Computed values

Ca2Si3C (R32, #155), uniaxial strain ∥ [1-100]: +2.4% | DFT-PBE | computed E_g: 0.00 eV
YTaO4 (I-4m2) | PBE0 | computed E_g: 4.75 eV; vs expt.: YTaO4 (phase not stated): optical gap 5.2 eV (luminescence excitation spectrum)
CoCuAl2 (P4/mmm, #123), +3% axial strain along [001] at fixed cross-section | DFT-PBE | computed E_g: 0.00 eV
α-germanium monosulfide | GW (G₀W₀@PBE) | computed E_g: 1.41 eV; vs expt.: band gap 1.65 eV (orthorhombic, direct)
Al2SeS (R3m, #160) | r2SCAN+D3(BJ) | computed E_g: 1.59 eV
BaZrO2Se (P4/mmm, #123), at a pressure of 10 GPa | DFT (LDA) | computed E_g: 1.40 eV
MgZn3O4 (Cm, #8) | GW (G₀W₀@PBEsol) | computed E_g: 2.73 eV; vs expt.: Mg0.25Zn0.75O (alloy, wurtzite, P63mc): band gap 3.8 eV (film, 300 K, optical absorption)
K2TaNbO6 (P4/mmm, #123), at a pressure of 8 GPa | GW (G₀W₀@PBE) | computed E_g: 2.83 eV; vs expt.: KTa0.5Nb0.5O3 (alloy) at ambient pressure: band gap 3.6 eV
Sr2HfSnO6 (P4/mmm) | DFT-PBEsol | computed E_g: 3.56 eV
SnAsSe3, sheet, +1.2% uniaxial strain in its plane, at right angles to a shortest lattice vector | HSE03 (remark: doubtful: the k-points may have missed a band edge, or a crossing of bands) | computed E_g: 0.97 eV
CdZnSSe (P3m1, #156) | PBE0@PBE | computed E_g: 2.29 eV; vs expt.: Cd0.5Zn0.5S0.5Se0.5 (wurtzite, P63mc): band gap 2.43 eV (film, 300 K, optical transmission)
Sn4S2SeTe (Pmmm, #47), lattice parameters set to Pb4S2SeTe values | DFT (LDA) | computed E_g: 0.00 eV
Zn2SeTe (P3m1) | PBE0 | computed E_g: 1.84 eV; vs expt.: ZnSe0.5Te0.5 (alloy, F-43m): band gap 2.3 eV
Cd2STe (P3m1) | PBE+D3 (remark: doubtful: so small a gap may close between the k-points) | computed E_g: 0.03 eV
CaF2 (calcium fluoride) (P42/mnm, #136) | DFT (r2SCAN) | computed E_g: 7.54 eV; vs expt.: CaF2 (Fm-3m): band gap 12.5 eV
CdPbO2 (P4mm, #99) | HSE06@PBE | computed E_g: 2.43 eV